First-principles data

1. SiCl4 (space group I-43m): PET-OMat-S+D3(BJ) (machine-learned potential) volume 33.5 Å³ per atom
2. SiSSe (space group Pmm2, no. 25): DFT (LDA) formation energy -0.50 eV per atom
3. W$_6$IrRh (space group Pm$\bar{3}$, no. 200): rev-vdW-DF2 formation energy 0.02 eV per atom
4. Co$_2$AlGe (space group Fm$\bar{3}$m, no. 225): DFT-HSE06 (remark: doubtful: it includes the strain energy of another functional's geometry) formation energy -0.31 eV per atom
5. chalcopyrite AgGaSe$_2$: DFT-r2SCAN volume 24.9 Å³ per atom; vs measured: volume = 24.26 Å³/atom (diffraction)
6. Hg$_3$GeS$_2$Se$_2$ (space group Cmmm, no. 65): rSCAN density of states within about 0.2 eV of the Fermi level 0.230 states/eV per atom
7. PuAl3 (space group Pm-3m), +4.5% biaxial strain in the (001) plane, other dimensions held: WC magnetic moment 0.00 μB per atom
8. monoclinic Si8H19AlCl2N2 (space group P21): HSE06+D3 calculated smallest direct gap 4.431 eV